According to DFT (PBEsol), a neutral Sn-on-S antisite defect (site 3 of 3) in a sheet of TaSn2S5Se (supercell size: 36 atoms) has a height between the outermost atoms of 4.066 Å, a mean outward shift of the defect site's first shell of neighbours of 0.662 Å and a largest shift of a host atom of 1.149 Å.
According to r2SCAN meta-GGA, NiRu3Si8 (Pm-3m, #221) has an energy of mixing from NiSi2 and RuSi2 in the Fm-3m structure of -46.33 meV/atom.
According to DFT (PBE), the (111) L12 TaCo3 surface (film thickness 8.3 Å) (remark: doubtful: it includes the strain energy of another functional's geometry) has a surface energy of 2.77 J/m2.
At the PET-OMAD-S+D3(BJ) (machine-learned potential) level, In2AlPAs2 (Cm) shows an energy of formation of -0.22 eV/atom.
According to HSE06 hybrid DFT, Mg3ZnCd2Te6 (P31m) (remark: doubtful: it includes the strain energy of another functional's geometry) has an energy of mixing from MgZnTe2 and MgCdTe2 in the P3m1 structure of -2.731 meV/atom.
According to DFT (PBEsol), a neutral O interstitial in β-Si3N4 (P63/m) (28-atom cell) has a largest shift of a host atom of 0.175 Å.
According to optB88-vdW, a neutral Zr vacancy defect (site 3 of 3) in ordered Hf0.25Zr0.75O2 (P1, #1) (supercell size: 36 atoms) has a theoretical widest gap near the Fermi level of 3.313 eV and a theoretical gap between filled and empty levels of 0.049 eV.
At the r2SCAN meta-GGA level, orthorhombic ruthenium diboride shows a lattice constant a of 2.867 Å, a lattice constant b of 4.643 Å, a lattice constant c of 4.039 Å, a density of 7.578 g/cm³, a mean distance to the nearest neighbour of 1.933 Å and a shortest distance between two atoms of 1.821 Å. As measured, it has a = 2.865, b = 4.645, c = 4.045 Å (diffraction, on the paper's own axes) and a density of 7.567 g/cm³ (X-ray).
According to TPSS, NaAlGe (P4/nmm, #129) has a density of states within about 0.4 eV of the Fermi level of 0.149 states/eV per atom.
At the r2SCAN meta-GGA level, La7Sc (P-6m2, #187) shows a theoretical band gap of 0.00 eV.
According to DFT (PBEsol), a neutral Al vacancy defect in ordered Ga0.75Al0.25N (P-43m, #215) (supercell size: 32 atoms) has a mean outward shift of the defect site's first shell of neighbours of 0.225 Å and a largest shift of a host atom of 0.225 Å.
At the DFT (PBEsol) level, ordered Ge1.5Sn0.5SiN4 (C2, #5) shows an energy of formation of -0.37 eV/atom.
At the PET-OMAD-S (machine-learned potential) level, InSbSeTe2 (R3m) (remark: doubtful: it includes the strain energy of another functional's geometry) shows an energy of formation of -0.24 eV/atom.
At the r2SCAN meta-GGA level, Ti2TaNiPd2Ge3 (Amm2, #38) (remark: doubtful: it includes the strain energy of another functional's geometry) shows an energy of formation of -0.58 eV/atom.
At the DFT (PBE) level, a Re atom occupying a Mo lattice site (site 1 of 2) in ordered W0.25Mo0.75S2 (P-6m2, #187) (Re doping level: 11.1%) (remark: doubtful) shows a net spin moment of the cell of 0.393 μB and a largest spin moment on one atom of 0.172 μB.
At the r2SCAN meta-GGA level, ordered KTa0.5Nb0.5O3 (I4mm, #107) shows an energy of formation of -2.85 eV/atom.
According to r2SCAN+rVV10, the (11-20) surface of PbSnSSe (R3m) (8.5 Å film) has an electron affinity of 3.49 eV.
At the r2SCAN meta-GGA level, the (110) surface of B2 ScRu (Pm-3m) (13.4 Å film) shows a work function of 4.17 eV.
According to r2SCAN meta-GGA, Al6AsP2Sb3 (P31m, #157) has a bulk modulus of 67 GPa.
At the PET-OMat-S (machine-learned potential) level, a P atom occupying a C lattice site in zirconium carbosulfide MAX phase (site fraction 1/8) shows a substitution energy of 0.25 eV.
According to r2SCAN+rVV10, ordered MgAl0.5In0.5 (P2/m, #10) has a density of states within about 0.4 eV of the Fermi level of 0.381 states/eV per atom.
According to DFT (PBE), a Ni atom occupying a Pd lattice site in GdPd2P2 (I4/mmm, #139) (site fraction 1/10) has a lattice constant a of 4.104 Å, a lattice constant c of 9.884 Å, a mean distance from the doped site to its 4 nearest neighbours of 2.334 Å and a change in volume per atom of -1.424 %.
At the rVV10 level, a sheet of SnMgO2 (Aem2, #39) (2-layer slab) shows an electron affinity of 3.74 eV.
According to DFT (PBE), ordered W0.75Mo0.25Si2 (P2/m, #10) has a density of states within about 0.4 eV of the Fermi level of 0.134 states/eV per atom.
According to DFT (PBEsol), a (100) film of AlCu (around 9 Å in thickness) has a density of states within about 0.2 eV of the Fermi level of 0.354 states/eV per atom.
According to r2SCAN meta-GGA, ordered Mg0.5Zn0.5O (P4/mmm, #123) has a volume of 9.5 Å³/atom.
According to r2SCAN meta-GGA, a neutral In vacancy defect in Ag3In (P-3m1, #164) (in the silver-rich limit, using a cell of 36 atoms) has a defect formation energy of 0.16 eV.
At the DFT (PBE) level, a C atom occupying a N lattice site in wurtzite H4NF (site fraction 1/6) shows a net spin moment of the cell of 1 μB and a largest spin moment on one atom of 0.259 μB.
According to DFT (PBEsol), Ga2AlPAs2 (Pm, #6) has a mean electron mass of 0.08 m_e.
According to SevenNet-0 (machine-learned potential), Ru3Co2NiAl6 (P-3m1, #164) has a volume of 12.7 Å³/atom.
At the DFT (PBE) level, a neutral Ge vacancy defect in ordered Sn0.5Ge0.5O2 (Cmmm, #65) (supercell size: 24 atoms) shows a net spin moment of the cell of 3.998 μB and a largest spin moment on one atom of 0.345 μB.
At the WC level, a neutral C vacancy defect (next to 4 Mo and 2 W) in ordered W0.5Mo0.5C (Pmm2, #25) (supercell size: 32 atoms) (remark: doubtful) shows a density of states within about 0.4 eV of the Fermi level of 0.264 states/eV per atom.